When Rb<sub>2</sub>ZrO(P<sub>2</sub>O<sub>7</sub>) in Pnma is calculated with r2SCAN, the V/N is 18 Å³/atom.

We ran r2SCANh on ZrTi<sub>15</sub>Sn<sub>8</sub>O<sub>48</sub> in C2 and found that its V/N is 11 Å³/atom.

We ran r2SCAN on La<sub>2</sub>Ni<sub>15</sub>Cu<sub>2</sub> in R-3m and found that its V/N is 13 Å³/atom.

We ran r2SCAN+rVV10 on CdI2-type RhTe<sub>2</sub> (no spin) and found that its V/N is 24 Å³/atom. In the lab, RhTe2 (Pa-3) shows a volume of 22.27 Å³/atom (diffraction).

We ran r2SCAN on ZrReFe in Amm2 and found that its V/N is 16 Å³/atom.

We ran HSE06 on Be<sub>8</sub>SnSi<sub>7</sub>As<sub>4</sub>P<sub>12</sub> in P1 and found that its V/N is 17 Å³/atom.

When TaVO<sub>5</sub> in C2/c is calculated with r2SCAN+U, the V/N is 14 Å³/atom. Experimentally, TaVO5 (Pnma) has a volume of 16.19 Å³/atom (diffraction).

When Ca<sub>3</sub>Co<sub>2</sub>Sn<sub>7</sub> in Cmmm is calculated with r2SCAN, the V/N is 24 Å³/atom.

When CdZn<sub>4</sub>O<sub>5</sub> in Cc is calculated with r2SCAN, the V/N is 13 Å³/atom.

When antiperovskite Co<sub>3</sub>GaN is calculated with r2SCAN, the V/N is 10 Å³/atom.

When Pd<sub>2</sub>S<sub>3</sub> in Pmmn is calculated with r2SCAN+rVV10, the V/N is 21 Å³/atom.

We ran r2SCAN+rVV10 on La<sub>2</sub>InBi<sub>4</sub> in P-4m2 and found that its V/N is 33 Å³/atom.

We ran r2SCAN on HfZr<sub>2</sub>N in C222<sub>1</sub> and found that its V/N is 18 Å³/atom.

We ran r2SCAN+rVV10 on Y<sub>4</sub>HgSe<sub>2</sub> in Cmcm and found that its V/N is 26 Å³/atom.

We ran r2SCAN on Sc11Ga20TcO48 in F222 and found that its V/N is 11 Å³/atom.

When Sc<sub>2</sub>ZrN<sub>3</sub> in C2/m is calculated with r2SCAN, the V/N is 12 Å³/atom.

We ran HSE06+D3 on CdInSbTe in Pmn21 and found that its V/N is 33 Å³/atom.

When In<sub>2</sub>BiSe in P-3m1 is calculated with r2SCAN+rVV10, the V/N is 34 Å³/atom.

We ran r2SCAN on Ca<sub>2</sub>Ag<sub>12</sub>Ga<sub>5</sub> in R-3m and found that its V/N is 19 Å³/atom.

When La<sub>3</sub>MnN<sub>5</sub> in I4/mcm is calculated with r2SCAN+rVV10, the V/N is 15 Å³/atom.

We ran r2SCAN on CaSc<sub>5</sub>Pd<sub>6</sub> in Cmmm and found that its V/N is 18 Å³/atom.

We ran r2SCAN on Zn<sub>2</sub>SiO<sub>4</sub> in Pbca and found that its V/N is 12 Å³/atom. As measured, Zn2SiO4 (R-3) has a volume of 12.42 Å³/atom (diffraction).

When Ba<sub>2</sub>Pd<sub>3</sub>In<sub>5</sub> in Ibam is calculated with r2SCAN, the V/N is 26 Å³/atom.

When Sr2ErMoO6 in P21/c is calculated with r2SCAN, the V/N is 14 Å³/atom.